Computed values

| Formula | Symmetry | System | experiment | Method | Remark | Result |
|---|---|---|---|---|---|---|
| IrZnIn2 | P63/mmc | - | - | HSE06 | - | ΔH_f -0.27 eV atom⁻¹ |
| Ga₄B₃P₇ | R3m | - | - | B3PW91 | - | calculated band gap E_g 1.88 eV |
| Pd₄AuSn | C2/m | - | - | SOGGA | - | density of states N(E) averaged over approximately E_F ± 0.2 eV 0.428 states/eV per atom |
| In₂Bi₂Se₅ | P-3m1 | biaxial ε_∥ = -1.5%, (0001) plane | - | LDA | - | strain energy per atom 3.404 meV per atom; direction-averaged in-plane stress σ_ip (positive for tension) -1.342 GPa |
| alpha-tungsten trioxide | P4/ncc | -3% [110] uniaxial strain | unstrained WO3 (P21/c): density 7.16 g/cm³ (crystalline, approximate); unstrained WO3 (P4/ncc): a = 5.288, c = 7.863 Å (diffraction) | r²SCAN | - | lattice parameter along the a axis 5.108 Å; unit-cell edge length c 8.040 Å; crystallographic density D_x 7.343 g/cm3; ⟨d_NN⟩ 1.810 Å; minimum first-shell distance around O 1.733 Å; distance from oxygen to the furthest atom in its first coordination sphere 1.899 Å |
| TiZrSe₃Te | P3m1 | - | - | LDA | - | ΔH_f -1.12 eV atom⁻¹ |
| TaNbPd | P4/nmm | - | - | HSE06 | - | ΔH_f -0.35 eV atom⁻¹ |
| HfZrIr4Ga2 | Cmmm | - | - | SCAN | doubtful: it includes the strain energy of another functional's geometry | energy relative to the composition-weighted average of HfIr₂Ga and ZrIr₂Ga in their I4/mmm forms 0.614 meV per atom |
| Co2GeS4 | I-42m | - | - | TASK | doubtful | directionally averaged hole effective mass (harmonic mean) 1.320 m_e |
| potassium germyl | R3m | - | - | r²SCAN | - | calculated smallest direct gap 2.454 eV |
| Fr₂MoOI₅ | I4mm | -3% [110] uniaxial strain | - | HSE06 | not the ground state | atomic volume 45.1 Å3/atom |
| Cs₂Au₂TeSe₅ | C2 | - | - | r²SCAN | - | average ε_∞ 6.090; orientationally averaged refractive index in the long-wavelength limit 2.468 |
| SrBeSbH | P3m1 | - | - | PET-MAD-S 1.6 (machine-learned potential) | - | ΔH_f -0.74 eV atom⁻¹ |
| Ga₂AlPAs₂ | I-4m2 | biaxial ε_∥ = +1.6%, (001) plane | - | r²SCAN | - | lattice strain Δd/d_0 of the (001) planes -1.431 % |
| MgAg₂SnSe₄ | P-42m | +3% uniaxial deformation along [001], cell otherwise fixed | - | PET-MAD-S 1.6 (machine-learned potential) | - | frequency of the lowest Γ-point optical mode (negative values denote imaginary frequencies) 39.39 cm-1 |
| B2NP | I-42d | at 6 GPa | - | PET-MAD-S 1.6 (machine-learned potential) | - | mean κ_lat (T = 300 K) 210.5 W/m·K; κ_L (⊥ c, 300 K) 221.4 W/m·K; lattice thermal conductivity parallel to c (300 K) 188.8 W/m·K; isotopically pure lattice thermal conductivity κ_pure at room temperature, averaged over x, y and z 226.0 W/m·K |
| Ba₂CrO₄ | I4/mmm | lattice fixed to that of Ba₂MoO₄ | - | AM05 | - | density of states N(E) averaged over approximately E_F ± 0.2 eV 0.541 states/eV per atom; spin polarisation near the Fermi level 99.44 %; maximum local spin moment 1.860 μB |
| Mg₂PtZn | P6₃/mmc | - | - | SevenNet-0 (machine-learned potential) | - | ΔH_f -0.60 eV atom⁻¹ |
| SrBi2O4 | C2/m | -2% uniaxial strain along [001] | - | HSE06+D3(BJ) | - | atomic volume 17.0 Å3/atom |
| 3R-MoSSe | R3m | - | - | PBEsol+DMFT | - | maximum long-time d-shell magnetic moment in the paramagnetic phase 0.000 μB; highest instantaneous on-site magnetic moment of the d electrons 1.741 μB |
| SnGe₂SiO₈ | C2/m | - | - | PET-OMAD-S (machine-learned potential) | without LO-TO splitting | highest phonon wavenumber at q = 0 (without LO–TO splitting) 812 cm-1 |
| Sr2IrRhN2 | Pmmm | - | - | HISS | - | atomic volume 18.3 Å3/atom |
| Co2In2Ge | P-3m1 | - | - | rMS-RPBEl | - | atomic volume 15.9 Å3/atom |
| GaAl₃P₂Sb₂ | P-4m2 | +2% [001] uniaxial strain | - | PBEsol | - | frequency of the lowest Γ-point optical mode (negative values denote imaginary frequencies) 50.37 cm-1 |